DFT results

Calculations on Al₃FeCo₂Ni₂ (I4mm) (uniaxial strain ∥ [100]: -0.8%) with PBEsol yield a lattice constant c of 11.22 Å, a density of 6.784 g/cm³, a mean distance to the nearest neighbour of 2.430 Å, a shortest distance from Co to its first shell of neighbours of 2.406 Å, a longest distance from Co to its first shell of neighbours of 2.851 Å and a mean transverse strain of 0.229 %.

Calculations on Ti₆ZnSn (P6̄m2) with PET-OMAD-S (machine-learned potential) yield an energy of formation of -0.21 eV/atom.

With PBEsol, we obtain for YGaO3 (C2/m) a volume of 13.1 Å³/atom.

With HSE03, we obtain for ScIn2AlO6 (Cm) a computed smallest direct gap of 4.048 eV.

With r²SCAN, we obtain for CsCl-type ZrOs a density of states within about 0.2 eV of the Fermi level of 0.201 states/eV per atom.

With PBE, we obtain for WS3 (P4/nmm) a density of 3.580 g/cm³, a mean distance to the nearest neighbour of 2.228 Å, a lattice constant a of 6.368 Å and a mean distance from the S site to its first shell of neighbours of 2.287 Å.

With HSE03, we obtain for Ta₃VN₄O₄ (Cm) (uniaxial strain ∥ [010]: +3%) a computed smallest direct gap of 2.300 eV.

Experimentally, AlPO4 (P3121) has a volume of 12.86 Å³/atom (diffraction). With MACE-MPA-0 (machine-learned potential), we obtain for AlPO4 (P21) a volume of 16.4 Å³/atom.

With PBEsol, we obtain for Ba₄BiAsSb₂O₁₂ (I4/mmm) (uniaxial strain ∥ [001]: -1%) a density of states within about 0.4 eV of the Fermi level of 0.077 states/eV per atom, an energy relative to the unstrained cell of 1.047 meV/atom and a uniaxial stress, positive in tension of -2.084 GPa.

With vdW-DF2, we obtain for BiCrS₂Br₂ (Pmm2) (uniaxial strain ∥ [010]: +1.2%) a net moment of 0.50 μB/atom.

Calculations on ZrNb₄AlN₆ (P3m1) with PBEsol yield a volume of 10.4 Å³/atom.

With PW91, we obtain for Pd₃Rh (Pm3̄m) a density of states within about 0.2 eV of the Fermi level of 1.947 states/eV per atom.

In the lab, unstrained Co0.75Mn0.25 (alloy, Fm-3m) shows an ordered moment of 0.6 μB (for Co, average moment). With PBEsol, we obtain for MnCo3 (P4/mmm) (+2% biaxial strain in the (001) plane, other dimensions held) a density of states within about 0.2 eV of the Fermi level of 1.033 states/eV per atom, a mean Fermi velocity of 2.140 10⁵ m/s, a spin polarisation near the Fermi level of -54.17 %, a largest spin moment on one atom of 3.064 μB, an energy relative to the unstrained cell of 10.97 meV/atom and a mean in-plane stress, positive in tension of 7.946 GPa.

With PBE+D3(BJ), we obtain for SbGaSe₂Te (Cm) a shortest distance from Sb to its first shell of neighbours of 2.752 Å and a longest distance from Sb to its first shell of neighbours of 3.055 Å.

With MACE-MPA-0 (machine-learned potential), we obtain for Pt2HgS3 (P-3m1) a shear modulus (Hill average) of 9.69 GPa, a Young's modulus (Hill average) of 27.46 GPa, an elastic constant C11 of 119.9 GPa, an elastic constant C12 of 54.32 GPa, an elastic constant C13 of 35.08 GPa and an elastic constant C33 of 54.56 GPa.

With PBE+D3, we obtain for cristobalite-type BPO₄ (remark: doubtful) a hole mass (harmonic mean over directions) of 3.705 m_e.

Calculations on Zn3S2Se (P3m1) (at 6 GPa) with PBE+D3 yield a mean electron mass of 0.16 m_e.

Calculations on Pb₄SnSe₅ (I4/mmm) ((001) in-plane biaxial strain of -1.2%) with PBEsol yield a lattice constant a of 4.240 Å, a lattice constant c of 30.46 Å, a density of 8.140 g/cm³, a mean distance to the nearest neighbour of 2.995 Å, a shortest distance from Sn to its first shell of neighbours of 2.987 Å and a longest distance from Sn to its first shell of neighbours of 2.998 Å.

With PBE, we obtain for ZnS (P3m1) (-2.4% biaxial strain in the (0001) plane) an energy relative to the unstrained cell of 11.58 meV/atom and a mean in-plane stress, positive in tension of -3.762 GPa.

When ScPb2TaO6 (Fm-3m) is measured, the highest zone-centre phonon is 830 cm⁻¹ (Raman scattering). Calculations on ScPb2TaO6 (Pmm2) with SevenNet-l3i5 (machine-learned potential) (remark: without LO-TO splitting) yield a top optical phonon of 709 cm-1.

With PBEsol, we obtain for Co2PtCu (Cm) a mean distance from the Pt site to its 12 nearest neighbours of 2.588 Å.

As measured, TlBiS2 (R-3m) at ambient pressure has a band gap of 0.4 eV. With HSE06@PBE, we obtain for TlBiS₂ (R3̄m) (at p = 1 GPa) a computed band gap of 0.79 eV.

Calculations on Pb₃SSe₂ (P3̄m1) with LDA yield an elastic constant C44 of 55.50 GPa, a Poisson's ratio (Hill average) of 0.257, a longitudinal speed of sound in a polycrystal of 3.561 km/s, a transverse speed of sound in a polycrystal of 2.036 km/s and an elastic Debye temperature of 227.0 K.

Calculations on AlIn₅As₆ (Cm) (uniaxial strain ∥ [010]: -3%) with PBEsol yield a longest distance from As to its first shell of neighbours of 2.640 Å and a mean transverse strain of 0.859 %.